Computed values

At the WC level, ordered HfZrCSe0.5S0.5 [P-6m2, No. 187] (m/n superlattice, m = 1, n = 1) shows a DOS within ~0.4 eV of EF of 0.223 states/eV per atom.

According to GGA-PBEsol, Li2SiS3 [Cc, No. 9] (remark: doubtful) has a directional harmonic mean hole mass ⟨1/mh*⟩⁻¹ of 1.983 mₑ.

According to rSCAN, ZrSnS2Se2 [Cc] (remark: doubtful: it includes the strain energy of another functional's geometry) has an enthalpy of formation of -1.01 eV atom⁻¹.

According to SevenNet-0 (machine-learned potential), ZrTi2NiSi4 [Pm, No. 6] has an atomic volume of 15.8 A^3/atom.

At the GGA-PBEsol level, ZrTaV4 [F-43m, No. 216] (m/n superlattice, m = 1, n = 1) shows a speed of sound (shear waves, polycrystal) of 1.383 km/s and an elastic-constant Debye temperature TD of 189.4 K.

At the r2SCAN+rVV10 level, TiNb [P-6m2, No. 187] (m/n superlattice, m = 1, n = 1) shows an atomic volume of 17.7 A^3/atom.

At the r2SCANh level, chalcopyrite MgSiP2 [I-42d] shows a theoretical bandgap of 2.08 eV. When it is measured, the band gap is 2.34 eV (chalcopyrite, UV-vis-NIR transmittance).

At the MACE-MPA-0 (machine-learned potential) level, Hf4IrNi2Zn [R-3m, No. 166] shows an enthalpy of formation of -0.51 eV atom⁻¹.